Computed values

Task: estimate the PET-OMat-S (machine-learned potential) result for NaCrO₂ (sodium chromite) [#12] (-3% isotropic strain within the (001) plane) (remark: doubtful).
Answer: V/N 10 Å3/atom

Task: estimate the PBEsol+U result for the copper silver chloride CuAg₃Cl₄ [#215].
Answer: V/N 24 Å3/atom

Q: What does PBE give for hexagonal close-packed platinum (+4.5% isotropic strain within the (0001) plane)?
A: The V/N is 16 Å3/atom.
Experiment gives unstrained Pt (Fm-3m) a volume of 15.09 Å³/atom (diffraction).

Task: estimate the r²SCAN result for the barium tin lead oxide Ba₂SnPbO₆ [#123].
Answer: V/N 15 Å3/atom

Task: estimate the LDA result for ZnHgTe2 [R3m] (+1% biaxial strain in the (0001) plane).
Answer: V/N 31 Å3/atom

Q: What does PBE give for AgCuIn₂Se₂S₂ [#81] (+1.6% isotropic strain within the (100) plane)?
A: The V/N is 25 Å3/atom.

Task: estimate the r²SCAN result for the silver aluminum indium telluride Ag₂AlInTe₄ [#82] (-0.8% isotropic strain within the (001) plane).
Answer: V/N 32 Å3/atom

Task: estimate the SevenNet-0 (machine-learned potential) result for intermetallic MoCo₉ [#187] (+1.6% isotropic strain within the (0001) plane).
Answer: V/N 12 Å3/atom

Q: What does SevenNet-l3i5 (machine-learned potential) give for In2Ga3AlSb6 [P3m1]?
A: The V/N is 32 Å3/atom.

Task: estimate the PBE result for HfMoN2 [Imm2].
Answer: V/N 11 Å3/atom

Task: estimate the PBE result for BaCoSO [#63] (+1% isotropic strain within the (100) plane).
Answer: V/N 20 Å3/atom

Task: estimate the PBEsol result for intermetallic TaAl [#123].
Answer: V/N 16 Å3/atom

Q: What does PBE give for CuAu-type NbIr?
A: The V/N is 16 Å3/atom.
As measured, NbIr (P4/mmm) has a volume of 15.67 Å³/atom (diffraction).

Q: What does PBEsol give for Na3Cl2Br [I4/mmm] (+1% biaxial strain in the (110) plane)?
A: The V/N is 24 Å3/atom.

Q: What does PBE+D3(BJ) give for MoSTe [#8] (+1.5% [001] uniaxial strain)?
A: The V/N is 21 Å3/atom.

Task: estimate the PET-OMAD-S (machine-learned potential) result for intermetallic LiLaAg₂ [#123] (-0.8% [110] uniaxial strain).
Answer: V/N 23 Å3/atom

Q: What does revPBE+D3(BJ) give for ordered CdSe₀.₈Te₀.₂ [#119]?
A: The V/N is 30 Å3/atom.

Q: What does SevenNet-l3i5 (machine-learned potential) give for ordered Ge₀.₅Sn₀.₅O₂ [#65] (+3% [010] uniaxial strain)?
A: The V/N is 11 Å3/atom.

Task: estimate the PBEsol result for ordered AuGa₁.₅Al₁.₅ [#115].
Answer: V/N 17 Å3/atom

Q: What does PBE give for Sc4CdSnC2 [P-6m2]?
A: The V/N is 18 Å3/atom.

Task: estimate the revTPSS result for the cobalt nickel boride CoNiB [#69] (-3.6% isotropic strain within the (100) plane).
Answer: V/N 8 Å3/atom

Task: estimate the CHGNet 0.3.0 (machine-learned potential) result for InGa₂PAs₂ [#156] (-2.4% [1-100] uniaxial strain).
Answer: V/N 24 Å3/atom

Task: estimate the PBEsol result for the zinc platinum fluoride ZnPtF₆ [#148] (-0.5% [11-20] uniaxial strain).
Answer: V/N 12 Å3/atom
As measured, unstrained ZnPtF6 (R-3) has a volume of 12.37 Å³/atom (diffraction).

Task: estimate the PBEsol result for LuInO₂Se [#10] (under 10 GPa).
Answer: V/N 16 Å3/atom

Q: What does PBEsol give for intermetallic Pd₂Au [#71]?
A: The V/N is 15 Å3/atom.

Q: What does MACE-MPA-0 (machine-learned potential) give for the magnesium cadmium copper oxide MgCd₂Cu₃O₆ [#156]?
A: The V/N is 13 Å3/atom.

Q: What does r²SCAN give for ordered Sn₀.₂₅Si₀.₇₅ [#5]?
A: The V/N is 21 Å3/atom.

Task: estimate the PBE+U result for the rubidium thallium chromium fluoride RbTlCrF₆ [#74].
Answer: V/N 18 Å3/atom

Task: estimate the PBE+D3(BJ) result for the bismuth tantalum selenide Bi₂TaSe₃ [#156].
Answer: V/N 25 Å3/atom

Q: What does PET-MAD-S 1.6 (machine-learned potential) give for MgCd2S3 [P63mc] (-1% biaxial strain in the (10-10) plane)?
A: The V/N is 24 Å3/atom.

Q: What does GFN1-xTB (tight binding) give for simple cubic tin?
A: The V/N is 24 Å3/atom.
Experimentally, Sn (I41/amd) has a volume of 27.05 Å³/atom (diffraction).

Task: estimate the PET-MAD-S 1.6+D3(BJ) (machine-learned potential) result for cubic PbTiO3 [Pm-3m] (at 8 GPa).
Answer: V/N 12 Å3/atom
Experiment gives PbTiO3 (P4mm) at ambient pressure a volume of 12.68 Å³/atom (298 K, diffraction).